- CsFeO<sub>2</sub> in Fd-3m, No. 227: DFT-PBE largest atomic moment 3.15 μB, magnetisation 0.00 T; vs measured: CsFeO2 (Pbca): ordered moment = 3.9 μB (for Fe, neutron powder diffraction)
- LiMnP in P4/nmm: DFT (r2SCAN) largest atomic moment 3.55 μB, magnetisation 0.00 T, lead of parallel spins over the best other order -432 meV per magnetic atom
- GdNiZnGa<sub>2</sub>Al in Cmcm, No. 63: r2SCAN+rVV10 largest atomic moment 7.10 μB, magnetisation 0.00 T, size of the spin polarisation at Fermi level 0.0 %, lead of parallel spins over the best other order -14 meV per magnetic atom
- CoPd<sub>2</sub>Te<sub>4</sub> in C2/m, No. 12: DFT (r2SCAN) largest atomic moment 1.58 μB, magnetisation 0.00 T, size of the spin polarisation at Fermi level 0.0 %, lead of parallel spins over the best other order -9 meV per magnetic atom
- ZnIrF7 in Imma: DFT (r2SCAN) largest atomic moment 0.86 μB, magnetisation 0.00 T, lead of parallel spins over the best other order -2 meV per magnetic atom
- KZrVF<sub>6</sub> in F-43m, No. 216: r2SCAN+U largest atomic moment 2.25 μB, magnetisation 0.00 T
- LiLaFeTe<sub>3</sub> in Cmcm, No. 63: DFT (r2SCAN) largest atomic moment 3.42 μB, magnetisation 0.00 T, lead of parallel spins over the best other order -48 meV per magnetic atom
- MoNi6Al in Fm-3m: DFT (r2SCAN) largest atomic moment 0.44 μB, magnetisation 0.12 T, size of the spin polarisation at Fermi level 52 %, lead of parallel spins over the best other order 15 meV per magnetic atom
- RbCrO<sub>2</sub> in P6<sub>3</sub>/mmc, No. 194: r2SCAN+U (remark: the magnetic order is undecided) largest atomic moment 2.53 μB, magnetisation 0.00 T, lead of parallel spins over the best other order 0.0 meV per magnetic atom
- TiMnNi2Ga2 intermetallic in P63/mmc: DFT-PBE largest atomic moment 2.71 μB, magnetisation 0.31 T, size of the spin polarisation at Fermi level 0.0 %, lead of parallel spins over the best other order 41 meV per magnetic atom
- MnNi3P in P4/nmm: r2SCAN+rVV10 largest atomic moment 3.41 μB, magnetisation 0.00 T, size of the spin polarisation at Fermi level 0.0 %, lead of parallel spins over the best other order -29 meV per magnetic atom
- Mn<sub>2</sub>Rh<sub>4</sub>AlSi in P4/mmm, No. 123: DFT (r2SCAN) largest atomic moment 3.83 μB, magnetisation 1.00 T, size of the spin polarisation at Fermi level 53 %, lead of parallel spins over the best other order 104 meV per magnetic atom
- Eu<sub>2</sub>Be<sub>3</sub>SiP<sub>2</sub> in P3m1, No. 156: DFT (r2SCAN) largest atomic moment 6.73 μB, magnetisation 1.15 T, size of the spin polarisation at Fermi level 92 %, lead of parallel spins over the best other order 5 meV per magnetic atom
- mawbyite (PbFe<sub>2</sub>(AsO<sub>4</sub>)<sub>2</sub>(OH)<sub>2</sub>): DFT (r2SCAN) largest atomic moment 3.88 μB, magnetisation 0.00 T, lead of parallel spins over the best other order -60 meV per magnetic atom
- SrCrO<sub>2</sub> in P4/mmm, No. 123: DFT (r2SCAN) largest atomic moment 2.73 μB, magnetisation 0.00 T, lead of parallel spins over the best other order -331 meV per magnetic atom
- CsCoFeO<sub>4</sub> in P31c, No. 159: r2SCAN+U largest atomic moment 3.55 μB, magnetisation 0.00 T, lead of parallel spins over the best other order -579 meV per magnetic atom
- ReMn in Pm-3m, No. 221: DFT (r2SCAN) largest atomic moment 2.90 μB, magnetisation 0.91 T, size of the spin polarisation at Fermi level 58 %, lead of parallel spins over the best other order 64 meV per magnetic atom
- LiCr<sub>2</sub>F<sub>6</sub> in P1, No. 1: r2SCAN+U largest atomic moment 3.13 μB, magnetisation 0.77 T, lead of parallel spins over the best other order 2.4 meV per magnetic atom
- Na3BiCo2W2O12 in P1: r2SCAN+U largest atomic moment 2.87 μB, magnetisation 0.00 T, lead of parallel spins over the best other order -19 meV per magnetic atom
- Ni<sub>2</sub>MnF<sub>6</sub> in Cmmm, No. 65: DFT-PBE largest atomic moment 4.07 μB, magnetisation 0.32 T, lead of parallel spins over the best other order -91 meV per magnetic atom
- WOCl2 in I41/amd: DFT (r2SCAN) largest atomic moment 0.66 μB, magnetisation 0.00 T, lead of parallel spins over the best other order -55 meV per magnetic atom
- MnCoPtSi in F-43m, No. 216: DFT (r2SCAN) largest atomic moment 3.79 μB, magnetisation 1.34 T, size of the spin polarisation at Fermi level 99 %, lead of parallel spins over the best other order 59 meV per magnetic atom
- Ba<sub>2</sub>LaOsO<sub>6</sub> in R-3, No. 148: hybrid DFT (HSE06) largest atomic moment 1.44 μB, magnetisation 0.00 T, lead of parallel spins over the best other order -32 meV per magnetic atom
- Tc<sub>4</sub>N<sub>3</sub> in I4/mmm, No. 139: DFT (r2SCAN) largest atomic moment 0.73 μB, magnetisation 0.00 T, size of the spin polarisation at Fermi level 0.0 %, lead of parallel spins over the best other order -26 meV per magnetic atom